First-principles data

formula & space group & system & method & remark & result & measured \\
\hline
CrRh8 & I4/mmm & neutral Cr-on-Rh antisite (next to 2 Cr and 10 Rh), 27-atom cell & DFT (r2SCAN) & - & N(E) within ~0.4 eV of E$_F$ 1.027 states/eV per atom; DOS spin polarization near E$_F$ 16.41 %; net spin magnetisation per cell 2.438 μB; maximum local spin moment 2.586 μB & - \\
Ba3SrTa2O9 & P63/m & Cl substituting for O (5-fold site), 1 in 18 & DFT-PBEsol & - & net spin magnetisation per cell 1 μB; maximum local spin moment 0.164 μB & - \\
Ag3Cu & P4/mmm & neutral Cu vacancy, 32-atom cell & DFT-PBEsol & doubtful & N(E) within ~0.4 eV of E$_F$ 0.303 states/eV per atom & - \\
Cs2YbBr4 & I4/mmm & - & LAK & - & V/N 40.8 Å^3/atom & - \\
Mo$_3$RbSe$_3$(0001) surface & #176 & 6.7-Å-thick slab & DFT-PBEsol & - & surface energy σ 0.95 J m⁻² & - \\
cobalt monosilicide (CoSi) & #62 & (100) facet, 5.3-Å-thick slab & DFT (LDA) & doubtful: it includes the strain energy of another functional's geometry & surface energy σ 3.34 J m⁻² & - \\
Pd$_4$TiZrHf$_2$Ge$_8$ & #107 & - & vdW-DF & doubtful: it includes the strain energy of another functional's geometry & mixing energy relative to HfTiPd$_2$Ge$_4$ and HfZrPd$_2$Ge$_4$ in the P4mm structure 3.766 meV/atom & - \\
tantalum diarsenide (TaAs$_2$) & #12 & (010) facet, 6.7-Å-thick slab & DFT (r2SCAN) & - & mean nearest-neighbour (NN) spacing 2.541 angstrom; film thickness measured between the outermost atomic centers 5.329 angstrom; closest atom–atom distance 2.449 angstrom & - \\
Zn$_3$Zr$_2$ & #127 & Zr$_{\mathrm{i}}^{0}$ center, 30 atoms/cell & DFT (r2SCAN) & - & N(E) within ~0.4 eV of E$_F$ 0.610 states/eV per atom & - \\
In2PAs & Cm & neutral As vacancy (site 3 of 4), 32-atom cell, from the pure elements & hybrid DFT (HSE06) & doubtful: it includes the strain energy of another functional's geometry & formation enthalpy 3.06 eV & - \\
MoTiSi & #189 & - & PET-OMat-S (machine-learned potential) & - & V/N 15.2 Å^3/atom & - \\
B2 AuSc & - & - & r2SCAN+SOC & - & N(E) within ~0.2 eV of E$_F$ 0.658 states/eV per atom; mean carrier speed at the Fermi energy 5.350 10⁵ m/s & - \\
Bi$_2$MgO$_6$(001) surface & #136 & 14.7-Å-thick slab & HISS+SOC & - & calculated direct band gap 2.554 eV & bulk Bi2MgO6 (trirutile, P42/mnm): band gap = 1.66 eV (powder, UV-Vis diffuse reflectance) \\
Sr$_8$Sb$_5$S & #82 & Sr$_{\mathrm{i}}^{0}$ center, 28-site supercell, all Δμ = 0 relative to the elemental phases & r2SCAN+SOC & doubtful: it includes the strain energy of another functional's geometry & formation enthalpy -0.06 eV & - \\
dinickel germanide (Ni$_2$Ge) & #194 & Cr$_{\mathrm{Ge}}$ center, 25% Cr-doped & HSEsol & - & DOS spin polarization near E$_F$ -5.54 %; maximum local spin moment 3.117 μB & - \\
W$_3$Ta$_4$Ti$_4$(110) surface & #12 & 8.9-Å-thick slab & DFT-PBEsol & - & surface energy σ 2.72 J m⁻² & - \\
MgPd2As & Cmcm & (001) surface, 14.4 Å film & DFT (r2SCAN) & - & vacuum work function 4.04 eV & - \\
HfZrBi & Pnma & Mg substituting for Bi, 1 in 8 & optB88-vdW & doubtful: it includes the strain energy of another functional's geometry & energy of substitution 1.48 eV & - \\
Al$_3$PtTa$_2$ & #166 & Pt$_{\mathrm{Al}}^{0}$ center, 24 atoms/cell & hybrid DFT (HSE06) & - & N(E) within ~0.4 eV of E$_F$ 0.419 states/eV per atom & - \\
Pd$_2$Sc$_2$Ca & #127 & H$_{\mathrm{i}}^{0}$ center, 30 atoms/cell & DFT (r2SCAN) & - & N(E) within ~0.4 eV of E$_F$ 0.748 states/eV per atom & - \\
Al$_4$RhMg$_2$Ge$_2$ & #12 & V$_{\mathrm{Ge}}^{0}$ center, 36-site supercell, all Δμ = 0 relative to the elemental phases & MS-PBEl & doubtful: it includes the strain energy of another functional's geometry & formation enthalpy 1.53 eV & - \\
Sn$_2$GeSi$_{11}$ & #1 & Ga$_{\mathrm{Sn}}$ center (next to 2 Si and 2 Sn), sublattice concentration 1/4 & SevenNet-l3i5 (machine-learned potential) & - & energy of substitution -0.61 eV & - \\
SnGeSe3 & P-31m & Bi substituting for Sn, 1 in 6 & DFT (r2SCAN) & doubtful: the cells may differ in a second way, such as a distortion that only some of them made, so their differences needn't come from the stated change & N(E) within ~0.4 eV of E$_F$ 0.274 states/eV per atom & - \\
ZrVSi2O7 & C2 & neutral O vacancy (site 2 of 4), 33-atom cell & DFT-PBEsol & - & net spin magnetisation per cell 8.996 μB; maximum local spin moment 2.498 μB & - \\